HSE gives CdCu<sub>2</sub>SiS<sub>4</sub> (space group Pc, No. 7) (lattice fixed to that of Cu<sub>2</sub>ZnSiS<sub>4</sub>) a calculated smallest valence-to-conduction band gap at the same k-point of 2.803 eV. Measurements on unstrained CdCu2SiS4 (orthorhombic, Pmn21) find a band gap of 2.45 eV.

GGA-PBEsol gives CaMgRa<sub>2</sub>Se<sub>4</sub> (space group P2/m, No. 10) a calculated smallest valence-to-conduction band gap at the same k-point of 1.679 eV.

HSE gives Rh2O3(II)-type gallium sesquioxide (ε<sub>biax</sub> = +1% in the (010) plane) a calculated smallest valence-to-conduction band gap at the same k-point of 4.396 eV, an E(ε) − E(0) of 2.451 meV atom⁻¹ and a mean biaxial stress (tension positive) of 4.117 GPa. When unstrained Ga2O3 (β, C2/m) is measured, the smallest direct gap is 4.9 eV (ARPES).

HISS gives Cs<sub>2</sub>SI<sub>4</sub> (space group I4/mmm, No. 139) a calculated smallest valence-to-conduction band gap at the same k-point of 3.121 eV, a polycrystalline shear modulus in the Voigt-Reuss-Hill approximation of 3.95 GPa, a Hill Young's modulus E<sub>H</sub> of 9.96 GPa, an elastic constant C<sub>11</sub> of 10.46 GPa, an elastic constant C<sub>12</sub> of 3.87 GPa and an elastic constant C<sub>13</sub> of 5.39 GPa.

HSE06+D3 predicts that XeF<sub>2</sub> (xenon(II) fluoride) (space group I4/mmm, No. 139) has a calculated smallest valence-to-conduction band gap at the same k-point of 4.834 eV.

OFR2 predicts that InP (indium monophosphide) (+2.4% [110] uniaxial strain, lateral dimensions fixed) has a calculated smallest valence-to-conduction band gap at the same k-point of 0.557 eV. When unstrained InP (F-43m) is measured, the band gap is 1.29 eV (298 K).

MS2 predicts that Ga<sub>2</sub>Te<sub>5</sub> (digallium pentatelluride) (space group I4/m, No. 87) (ε<sub>biax</sub> = -1.2% in the (001) plane) has a calculated smallest valence-to-conduction band gap at the same k-point of 1.168 eV. In the lab, Ga2Te5 (I4/m) shows a smallest direct gap of 1.36 eV (film, optical absorption corrected for scattering).

HSE predicts that tetragonal silver indium disulfide (uniaxially strained by -1% along [100]) has a calculated smallest valence-to-conduction band gap at the same k-point of 1.519 eV, an E(ε) − E(0) of 0.215 meV atom⁻¹ and a longitudinal stress in uniaxial tension (+) or compression (−) of -0.276 GPa. As measured, unstrained AgInS2 (chalcopyrite, I-42d) has a band gap of 1.87 eV (300 K).

HSE predicts that AlYSbAsO<sub>8</sub> (space group I-4m2, No. 119) has a calculated smallest valence-to-conduction band gap at the same k-point of 3.444 eV.

MS0 predicts that AlTaO<sub>4</sub> (aluminum orthotantalate) (space group P2/c, No. 13) has a calculated smallest valence-to-conduction band gap at the same k-point of 4.343 eV.

TASK predicts that AlCd<sub>2</sub>AgTe<sub>4</sub> (space group I-42m, No. 121) (at a pressure of 3 GPa) has a calculated smallest valence-to-conduction band gap at the same k-point of 2.362 eV.

evGW0@r2SCAN predicts that Nb<sub>2</sub>Pb<sub>3</sub>O<sub>8</sub> (space group R-3m, No. 166) has a calculated smallest valence-to-conduction band gap at the same k-point of 4.268 eV.

GLLB-SC gives SrO<sub>2</sub> (strontium dioxide) (space group Immm, No. 71) a calculated smallest valence-to-conduction band gap at the same k-point of 4.957 eV.

HSE gives Cu<sub>2</sub>AgPS<sub>4</sub> (space group Pmn2<sub>1</sub>, No. 31) (uniaxially strained by +2.4% along [010]) a calculated smallest valence-to-conduction band gap at the same k-point of 2.535 eV.

HSE gives BaMg3Te4 (space group Pm-3m) a calculated smallest valence-to-conduction band gap at the same k-point of 0.501 eV.

BLYP predicts that InAl2BN4 (space group P-42m) (+1.2% uniaxial strain along [001]) has a calculated smallest valence-to-conduction band gap at the same k-point of 2.267 eV.

WC predicts that KMg4Sb3 (space group R-3m) (+3% biaxial strain in the (0001) plane) has a calculated smallest valence-to-conduction band gap at the same k-point of 0.385 eV.

GGA-PBEsol gives Ir<sub>4</sub>S<sub>3</sub>OCl<sub>4</sub> (space group P3m1, No. 156) a calculated smallest valence-to-conduction band gap at the same k-point of 1.124 eV.

GAM gives FeSi-type ruthenium monosilicide (space group P2<sub>1</sub>3, No. 198) (ε<sub>biax</sub> = -2% in the (111) plane) (remark: doubtful: the gap is so narrow that the bands may be crossed or inverted) a calculated smallest valence-to-conduction band gap at the same k-point of 0.196 eV. Experimentally, unstrained RuSi (P213) has a band gap of 0.31 eV (activated resistivity).

HSE gives CdI2-type hafnium(IV) selenide (under +5.4% shear between [1-100] and [11-20]) a calculated smallest valence-to-conduction band gap at the same k-point of 1.814 eV. When unstrained HfSe2 (1T, P-3m1) is measured, the smallest direct gap is 2.02 eV (reflectivity).

DD-RSH-CAM predicts that AlGaN<sub>2</sub> (space group Pmc2<sub>1</sub>, No. 26) has a calculated smallest valence-to-conduction band gap at the same k-point of 4.977 eV.

HISS+SOC predicts that CuBOSe (space group Cc, No. 9) (at a pressure of 6 GPa) has a calculated smallest valence-to-conduction band gap at the same k-point of 3.086 eV.

HSE gives Bi2In2S5O (space group P1) (-1.5% biaxial strain in the (010) plane) a calculated smallest valence-to-conduction band gap at the same k-point of 2.462 eV.

optB88-vdW gives PtSnS<sub>2</sub>Se<sub>2</sub> (space group Imm2, No. 44) a calculated smallest valence-to-conduction band gap at the same k-point of 0.633 eV.

DD-r2SCANH predicts that coesite (SiO2) (space group C2/c) (+1.2% biaxial strain in the (100) plane) has a calculated smallest valence-to-conduction band gap at the same k-point of 10.29 eV. As measured, unstrained SiO2 (P42/mnm) has an optical gap of 8.75 eV (single crystal, 290 K, optical absorption threshold).

HSE gives BaHOCl (space group P6<sub>3</sub>mc, No. 186) (lattice fixed to that of BaHOBr) a calculated smallest valence-to-conduction band gap at the same k-point of 6.230 eV.

HSEsol predicts that GaN (gallium mononitride) (space group P4<sub>2</sub>/mnm, No. 136) has a calculated smallest valence-to-conduction band gap at the same k-point of 3.119 eV. When GaN (hexagonal, P63mc) is measured, the band gap is 3.4 eV.

HISS predicts that AuAg<sub>2</sub>SbTe<sub>4</sub> (space group I-42m, No. 121) (remark: doubtful) has a calculated smallest valence-to-conduction band gap at the same k-point of 0.231 eV.

DD-PBE0 gives ThTlInF6 (space group P-6) (+1.5% biaxial strain in the (0001) plane) a calculated smallest valence-to-conduction band gap at the same k-point of 4.403 eV.

HSE predicts that Cd3Mg2SeTe4 (space group I-4m2) (at 2 GPa) has a calculated smallest valence-to-conduction band gap at the same k-point of 2.052 eV.

RS-DDH gives CsRbLi2Hg2Se4 (space group Cmm2) a calculated smallest valence-to-conduction band gap at the same k-point of 3.559 eV.

TM predicts that CdSr<sub>2</sub>S<sub>3</sub> (space group Immm, No. 71) has a calculated smallest valence-to-conduction band gap at the same k-point of 2.292 eV.